PdTe3 (space group P-3m1) by r2SCAN+rVV10 => net magnetization 0.00 Bohr magnetons per atom
La2GaOBrF (space group Cmcm) by r2SCAN+rVV10 (remark: the magnetic order is undecided) => highest magnetic moment on any atom 0.04 μB, saturation magnetisation μ_0M_s 0.03 T, magnitude of the spin polarization at the Fermi level 26 %
Ta8MoN9 (space group R3m) by DFT (r2SCAN) => calculated density 14.41 g/cm^3, formation energy ΔE_cp relative to the most competing phases 27 meV/atom, E_coh 7.48 eV/atom, density of states at the Fermi energy 0.10 per eV per atom
LiRh4In5 (space group C2/m), (100)-oriented surface by RPBE => RPBE-calculated hydrogen adsorption energy ΔE_H* -0.43 eV
NaAlSi (space group P63/mmc) by DFT (r2SCAN) => calculated density 1.85 g/cm^3, E_coh 3.17 eV/atom
ordered Sc0.125Al0.875N (space group Cm) by DFT (r2SCAN) => formation energy per atom -1.61 eV/atom
Ca2Pb2MgSnTe6 (space group C2/m) by hybrid DFT (HSE06) => calculated minimum direct energy gap 1.45 eV, calculated band gap in the presence of spin-orbit coupling 0.83 eV
BaLaS2 (space group R-3m), (0001)-oriented surface by DFT (r2SCAN) => work function φ 2.51 eV
LaCo2As2 (space group I4/mmm) by DFT (r2SCAN) => formation energy per atom -0.76 eV/atom
AgPd7O12 (space group P2/m) by DFT (r2SCAN) => calculated density 7.70 g/cm^3, density of states at the Fermi energy 0.11 per eV per atom
TlGaO2 (space group R-3m) by DFT (r2SCAN) => formation energy per atom -1.40 eV/atom
Pt6B (space group C2/c), (111)-oriented surface by DFT (r2SCAN) => work function φ 5.51 eV
BiNbO5 (space group Cc), Cu_i by DFT (r2SCAN) => interstitial copper binding energy 1.14 eV, partial atomic volume of a single added Cu atom 18.9 Å^3, Δμ_tot of the cell upon incorporation of a single Cu atom 1 μB
TaPt (space group Pmma) by DFT (r2SCAN) => bulk modulus B 263 GPa
NaIn3Se3 (space group Pnnm) by r2SCAN+rVV10 => calculated density 5.37 g/cm^3, formation energy ΔE_cp relative to the most competing phases 3 meV/atom, E_coh 3.22 eV/atom
CsZr12Si12Te7Se5I (space group Amm2) by r2SCAN+rVV10 => bulk modulus B 51 GPa
In2GaAs3 (space group Imm2) by hybrid DFT (HSE06) => calculated electronic band gap 0.53 eV
LaCuAsO (space group P4/nmm) by DFT (r2SCAN) => formation energy per atom -1.95 eV/atom
CsSc4S6 (space group C2/m) by DFT (r2SCAN) => bulk modulus B 54 GPa
dicopper oxide (space group Pn-3m), (111)-oriented surface, sites: 1 by the study of adsorption in the RPA (on RPBE's orbitals and r2SCAN's structures) => E_ads^RPA(CO) -1.21 eV, E_ads^RPA(H2O) -1.01 eV, RPA adsorption energy difference (CO minus H2O) -0.20 eV
Ti2SnB3 (space group P-3m1), (0001)-oriented surface by DFT (r2SCAN) => surface energy σ 0.41 J/m²
EuMgHg10Se4S8 (space group P1), (1-10) surface by r2SCAN+rVV10 => surface energy σ 0.43 J/m²
Li2YSiN3 (space group C2/m) by DFT (r2SCAN) => calculated density 3.39 g/cm^3, E_coh 4.95 eV/atom
ScSeS (space group C2/m) by hybrid DFT (HSE06) => calculated electronic band gap 1.87 eV
barium nickel diphosphate (space group P21/c) by r2SCAN+U => shear modulus 38 GPa, elastic modulus (E) 96 GPa
SbAsTeSe2 (space group P21/c), start: r²SCAN by GW (G₀W₀@r2SCAN) => calculated electronic band gap 1.10 eV
Ta2Te (space group P4/nmm) by DFT (r2SCAN) => formation energy per atom -0.25 eV/atom
lutetium digermanate (space group C2/m), spin-unpolarized by DFT (r2SCAN) => bulk modulus B 142 GPa
GaAlO3 (space group R-3) by hybrid DFT (HSE06) => calculated minimum direct energy gap 6.22 eV, calculated density 5.32 g/cm^3, formation energy ΔE_cp relative to the most competing phases 19 meV/atom; vs experiment: GaAlO3 (alloy, R-3c): band gap = 6.45 eV (film, XPS energy-loss onset)
LaGe3 (space group R-3m) by DFT (r2SCAN) => volume 22.0 Å³ per atom
ditungsten trinitride (space group R-3m) by DFT (r2SCAN) => calculated density 12.13 g/cm^3, E_coh 6.18 eV/atom, density of states at the Fermi energy 0.331 per eV per atom
Sc4ZrN5 (space group P63/mmc) by DFT (r2SCAN) => volume 11.5 Å³ per atom